When rhombohedral MgPdO2 in No. 166 is calculated with MACE-MPA-0 (machine-learned potential), the average volume per atom is 10.8 A^3/atom.
We ran r²SCAN on inverse perovskite Ti3AlN (+3% uniaxial strain along [110]) and found that its average volume per atom is 14.0 A^3/atom.
We ran DFT-LDA on rhombohedral ordered Hf0.6Zr0.4N in No. 166 (-1.5% uniaxial strain along [010]) and found that its average volume per atom is 11.3 A^3/atom.
When HfTiSi4 in Amm2 (-0.75% uniaxial strain along [100]) is calculated with revPBE, the average volume per atom is 15.6 A^3/atom.
When monoclinic Ta3WC4 in No. 15 (+1.6% uniaxial strain along [100]) is calculated with DFT-LDA, the average volume per atom is 10.7 A^3/atom.
When monoclinic HfSSe in No. 12 is calculated with PET-MAD-S 1.6+D3(BJ) (machine-learned potential), the average volume per atom is 24.1 A^3/atom.
We ran DFT-LDA on rhombohedral ScGa2AlO6 in No. 146 (-0.75% biaxial strain in the (0001) plane) and found that its average volume per atom is 9.5 A^3/atom.
When Chevrel-phase Mo6AgS8 is calculated with GFN1-xTB (tight binding), the average volume per atom is 19.0 A^3/atom.
We ran GGA-PBEsol on Ta4NbP5 in P-6m2 and found that its average volume per atom is 15.5 A^3/atom.
When tetragonal AuIn in No. 123 is calculated with PW91, the average volume per atom is 21.8 A^3/atom.
When ellisite (Tl3AsS3) in R3m is calculated with GGA-PBE, the average volume per atom is 29.2 A^3/atom. In experiments on Tl3AsS3 (R3m), the volume is 26.41 Å³/atom (diffraction).
When orthorhombic RuCoPtSi6 in No. 44 is calculated with PET-OMat-S (machine-learned potential) (remark: doubtful: it relaxed to a cell whose proportions differ from the given one's by over 8%), the average volume per atom is 14.5 A^3/atom.
When Zr4Hf3N7 in C2/m (+3% biaxial strain in the (001) plane) is calculated with GGA-PBEsol, the average volume per atom is 12.0 A^3/atom.
When 4H-SiC in P63mc is calculated with non-SCC DFTB (tight binding), the average volume per atom is 10.5 A^3/atom. When SiC (R3m) is measured, the volume is 10.35 Å³/atom (diffraction).
When orthorhombic Co3NiSi8 in No. 65 (-2% uniaxial strain along [010]) is calculated with GFN1-xTB (tight binding), the average volume per atom is 13.8 A^3/atom.
We ran GGA-PBE on Heusler MnCo2Sb in Fm-3m and found that its average volume per atom is 13.6 A^3/atom.
When rhombohedral Ga4PbSi in No. 160 is calculated with GGA-PBEsol, the average volume per atom is 20.8 A^3/atom.
We ran DFT-LDA on orthorhombic TaVO5 in No. 25 and found that its average volume per atom is 11.0 A^3/atom. Experimentally, TaVO5 (Pnma) has a volume of 16.19 Å³/atom (diffraction).
We ran r²SCAN on rhombohedral ordered Zr0.5Ti0.5C in No. 166 and found that its average volume per atom is 11.6 A^3/atom.
We ran SevenNet-0 (machine-learned potential) on tetragonal Pt8Al2Te in No. 123 and found that its average volume per atom is 16.7 A^3/atom.
When tetragonal Nb2CN in No. 123 is calculated with r²SCAN, the average volume per atom is 11.0 A^3/atom.
We ran PET-OMAD-S+D3(BJ) (machine-learned potential) on trigonal ordered SnS1.5Se0.5 in No. 156 (at 1 GPa) and found that its average volume per atom is 21.2 A^3/atom.
When Zr2CSi in Pmc21 is calculated with r²SCAN, the average volume per atom is 14.7 A^3/atom.
When rhombohedral CoCu in No. 166 is calculated with SevenNet-l3i5 (machine-learned potential), the average volume per atom is 11.5 A^3/atom.